DFT results

crystal & symmetry & lab value & theory & result \\
\hline
HgAg2GeTeS3 & Cm, #8 & - & r2SCAN+rVV10 shifted to the HSE06 gap & static index of refraction (electronic only) 2.88; electronic dielectric constant 8.29; refractive index n (λ = 589 nm) 3.11; long-wavelength birefringence 0.110; birefringence value (Δn) at λ = 589 nm 0.393; direct-transition absorption onset at α = 1 × 10⁴ cm⁻¹ 0.99 eV \\
Na3Mg2H7 & I4/mmm & - & r2SCAN shifted to the HSE06 gap & static index of refraction (electronic only) 1.74; electronic dielectric constant 3.03; refractive index n (λ = 589 nm) 1.79; long-wavelength birefringence 0.009; birefringence value (Δn) at λ = 589 nm 0.010; Abbe value 22 \\
CaB5O8(OH)·H2O & P21/c, #14 & - & r2SCAN+rVV10 shifted to the HSE06 gap & static index of refraction (electronic only) 1.56; electronic dielectric constant 2.45; refractive index n (λ = 589 nm) 1.57; long-wavelength birefringence 0.059; birefringence value (Δn) at λ = 589 nm 0.060; Abbe value 87 \\
CuGaBr4 (copper gallium bromide) & P-42c, #112 & - & r2SCAN+rVV10 shifted to the HSE06 gap & static index of refraction (electronic only) 1.95; electronic dielectric constant 3.79; refractive index n (λ = 589 nm) 2.00; long-wavelength birefringence 0.025; birefringence value (Δn) at λ = 589 nm 0.036; Abbe value 21 \\
YKSiS4 & P21, #4 & - & r2SCAN shifted to the HSE06 gap & static index of refraction (electronic only) 2.12; electronic dielectric constant 4.50; refractive index n (λ = 589 nm) 2.20; long-wavelength birefringence 0.083; birefringence value (Δn) at λ = 589 nm 0.098; Abbe value 21 \\
Ba2Cu2AlF11 (barium copper aluminum fluoride) & P32, #145 & - & r2SCAN shifted to the HSE06 gap & static index of refraction (electronic only) 1.49; electronic dielectric constant 2.21; refractive index n (λ = 589 nm) 1.49; long-wavelength birefringence 0.009; birefringence value (Δn) at λ = 589 nm 0.009; Abbe value 91 \\
RbAgCoCl4 & P21/m & - & r2SCAN+U+rVV10 shifted to the HSE06 gap & static index of refraction (electronic only) 1.75; electronic dielectric constant 3.06; refractive index n (λ = 589 nm) 1.78; long-wavelength birefringence 0.044; birefringence value (Δn) at λ = 589 nm 0.048; Abbe value 36 \\
CaZnMnF6 (calcium zinc manganese fluoride) & P-31c, #163 & - & r2SCAN+U shifted to the HSE06 gap & static index of refraction (electronic only) 1.49; electronic dielectric constant 2.21; refractive index n (λ = 589 nm) 1.50; long-wavelength birefringence 0.026; birefringence value (Δn) at λ = 589 nm 0.027; Abbe value 78 \\
Na3Cd2UO6 (sodium cadmium uranium oxide) & C2/m, #12 & - & r2SCAN+U shifted to the HSE06 gap & static index of refraction (electronic only) 1.92; electronic dielectric constant 3.69; refractive index n (λ = 589 nm) 1.96; long-wavelength birefringence 0.075; birefringence value (Δn) at λ = 589 nm 0.082; Abbe value 30 \\
Fr2TcF6 (francium technetium fluoride) & P-3m1, #164 & - & r2SCAN shifted to the HSE06 gap & static index of refraction (electronic only) 1.59; electronic dielectric constant 2.54; refractive index n (λ = 589 nm) 1.61; long-wavelength birefringence 0.018; birefringence value (Δn) at λ = 589 nm 0.018; Abbe value 65 \\
UFr2O2S2 & C2/m, #12 & - & r2SCAN+rVV10 shifted to the HSE06 gap & static index of refraction (electronic only) 2.07; electronic dielectric constant 4.30; refractive index n (λ = 589 nm) 2.21; long-wavelength birefringence 0.261; birefringence value (Δn) at λ = 589 nm 0.444; direct-transition absorption onset at α = 1 × 10⁴ cm⁻¹ 2.76 eV \\
CeNbN3 (cerium niobium nitride) & P21/m, #11 & - & r2SCAN shifted to the HSE06 gap & static index of refraction (electronic only) 2.96; electronic dielectric constant 8.74; refractive index n (λ = 589 nm) 3.67; long-wavelength birefringence 0.162; birefringence value (Δn) at λ = 589 nm 0.412; direct-transition absorption onset at α = 1 × 10⁴ cm⁻¹ 2.19 eV \\
TiRb2I2Cl4 & I4/mmm, #139 & - & r2SCAN+rVV10 shifted to the HSE06 gap & static index of refraction (electronic only) 2.03; electronic dielectric constant 4.14; refractive index n (λ = 589 nm) 2.26; long-wavelength birefringence 0.148; birefringence value (Δn) at λ = 589 nm 0.237; direct-transition absorption onset at α = 1 × 10⁴ cm⁻¹ 2.50 eV \\
Sc2O3 (scandium oxide) & Pna21, #33 & Sc2O3 (Ia-3): refractive index 1.96 (polycrystal, at 1060 nm), electronic permittivity 3.96 (square of refractive index) & r2SCAN shifted to the HSE06 gap & static index of refraction (electronic only) 1.96; electronic dielectric constant 3.85; refractive index n (λ = 589 nm) 2.00; long-wavelength birefringence 0.052; birefringence value (Δn) at λ = 589 nm 0.055; Abbe value 40 \\
Rb2CaP4O12 & I-4 & - & r2SCAN shifted to the HSE06 gap & static index of refraction (electronic only) 1.56; electronic dielectric constant 2.43; refractive index n (λ = 589 nm) 1.57; long-wavelength birefringence 0.011; birefringence value (Δn) at λ = 589 nm 0.011; Abbe value 82 \\
MnBaTeO6 & P312, #149 & - & r2SCAN+U shifted to the HSE06 gap & static index of refraction (electronic only) 1.97; electronic dielectric constant 3.87; refractive index n (λ = 589 nm) 2.03; long-wavelength birefringence 0.102; birefringence value (Δn) at λ = 589 nm 0.123; Abbe value 22 \\
NaLiCoCl4 & C2 & - & r2SCAN+U+rVV10 shifted to the HSE06 gap & static index of refraction (electronic only) 1.68; electronic dielectric constant 2.82; refractive index n (λ = 589 nm) 1.70; long-wavelength birefringence 0.036; birefringence value (Δn) at λ = 589 nm 0.037; Abbe value 39 \\
SiP2O7 & P-1, #2 & - & r2SCAN shifted to the HSE06 gap & static index of refraction (electronic only) 1.60; electronic dielectric constant 2.56; refractive index n (λ = 589 nm) 1.61; long-wavelength birefringence 0.014; birefringence value (Δn) at λ = 589 nm 0.015; Abbe value 96 \\
FeVP4O14 & P1, #1 & - & r2SCAN+U shifted to the HSE06 gap & static index of refraction (electronic only) 1.95; electronic dielectric constant 3.82; refractive index n (λ = 589 nm) 2.16; long-wavelength birefringence 0.180; birefringence value (Δn) at λ = 589 nm 0.334; direct-transition absorption onset at α = 1 × 10⁴ cm⁻¹ 2.35 eV \\
Ba2Sr2CaTi5O15 & Pm & - & r2SCAN shifted to the HSE06 gap & static index of refraction (electronic only) 2.20; electronic dielectric constant 4.85; refractive index n (λ = 589 nm) 2.28; long-wavelength birefringence 0.033; birefringence value (Δn) at λ = 589 nm 0.047; Abbe value 21 \\
FrSrB3H12 & P21212, #18 & - & r2SCAN shifted to the HSE06 gap & static index of refraction (electronic only) 1.62; electronic dielectric constant 2.63; refractive index n (λ = 589 nm) 1.64; long-wavelength birefringence 0.006; birefringence value (Δn) at λ = 589 nm 0.007; Abbe value 48 \\
NbHSeS & R3m, #160 & - & r2SCAN+rVV10 shifted to the HSE06 gap & static index of refraction (electronic only) 3.22; electronic dielectric constant 10.4; refractive index n (λ = 589 nm) 3.61; long-wavelength birefringence 0.351; birefringence value (Δn) at λ = 589 nm 0.503; direct-transition absorption onset at α = 1 × 10⁴ cm⁻¹ 2.65 eV \\
Na3Ga(HPO4)(PO4)(OH) & C2/m & - & r2SCAN shifted to the HSE06 gap & static index of refraction (electronic only) 1.55; electronic dielectric constant 2.39; refractive index n (λ = 589 nm) 1.56; long-wavelength birefringence 0.024; birefringence value (Δn) at λ = 589 nm 0.025; Abbe value 77 \\
PuTeCl & P21/m, #11 & - & r2SCAN+rVV10 shifted to the HSE06 gap & static index of refraction (electronic only) 2.49; electronic dielectric constant 6.19; refractive index n (λ = 589 nm) 3.00; long-wavelength birefringence 0.391; birefringence value (Δn) at λ = 589 nm 0.880; direct-transition absorption onset at α = 1 × 10⁴ cm⁻¹ 1.98 eV \\
Nb4Co5As5 (niobium cobalt arsenide) & I-4, #82 & - & r2SCAN shifted to the HSE06 gap & static index of refraction (electronic only) 4.11; electronic dielectric constant 16.9; refractive index n (λ = 589 nm) 5.35; long-wavelength birefringence 0.014; birefringence value (Δn) at λ = 589 nm 0.124; direct-transition absorption onset at α = 1 × 10⁴ cm⁻¹ 1.95 eV \\
RbSr2USe5 (rubidium strontium uranium selenide) & Immm, #71 & - & r2SCAN+rVV10 shifted to the HSE06 gap & static index of refraction (electronic only) 2.41; electronic dielectric constant 5.79; refractive index n (λ = 589 nm) 3.00; long-wavelength birefringence 0.112; birefringence value (Δn) at λ = 589 nm 0.157; direct-transition absorption onset at α = 1 × 10⁴ cm⁻¹ 1.59 eV \\
K2SrFeO4 & I-4 & - & r2SCAN+U shifted to the HSE06 gap & static index of refraction (electronic only) 1.83; electronic dielectric constant 3.36; refractive index n (λ = 589 nm) 1.91; long-wavelength birefringence 0.210; birefringence value (Δn) at λ = 589 nm 0.263; Abbe value 12 \\
Tl2LaPuSe4 (thallium lanthanum plutonium selenide) & P2/m, #10 & - & r2SCAN+rVV10 shifted to the HSE06 gap & static index of refraction (electronic only) 2.57; electronic dielectric constant 6.59; refractive index n (λ = 589 nm) 2.77; long-wavelength birefringence 0.055; birefringence value (Δn) at λ = 589 nm 0.160; direct-transition absorption onset at α = 1 × 10⁴ cm⁻¹ 2.46 eV \\
Tl2HgSnS4 & I-42m & - & r2SCAN+rVV10 shifted to the HSE06 gap & static index of refraction (electronic only) 2.80; electronic dielectric constant 7.81; refractive index n (λ = 589 nm) 3.15; long-wavelength birefringence 0.183; birefringence value (Δn) at λ = 589 nm 0.131; direct-transition absorption onset at α = 1 × 10⁴ cm⁻¹ 2.35 eV \\
C16H20ClNO2 & P-1, #2 & - & r2SCAN+rVV10 shifted to the HSE06 gap & static index of refraction (electronic only) 1.71; electronic dielectric constant 2.92; refractive index n (λ = 589 nm) 1.74; long-wavelength birefringence 0.206; birefringence value (Δn) at λ = 589 nm 0.236; Abbe value 31 \\
Na3CeNp2S6 (sodium cerium neptunium sulfide) & C2/m, #12 & - & r2SCAN shifted to the HSE06 gap & static index of refraction (electronic only) 2.33; electronic dielectric constant 5.44; refractive index n (λ = 589 nm) 2.64; long-wavelength birefringence 0.323; birefringence value (Δn) at λ = 589 nm 0.634; direct-transition absorption onset at α = 1 × 10⁴ cm⁻¹ 2.10 eV \\
La7OsBr12 (lanthanum osmium bromide) & R-3, #148 & - & r2SCAN+rVV10 shifted to the HSE06 gap & static index of refraction (electronic only) 3.22; electronic dielectric constant 10.3; refractive index n (λ = 589 nm) 2.24; long-wavelength birefringence 1.645; birefringence value (Δn) at λ = 589 nm 0.228; direct-transition absorption onset at α = 1 × 10⁴ cm⁻¹ 0.42 eV \\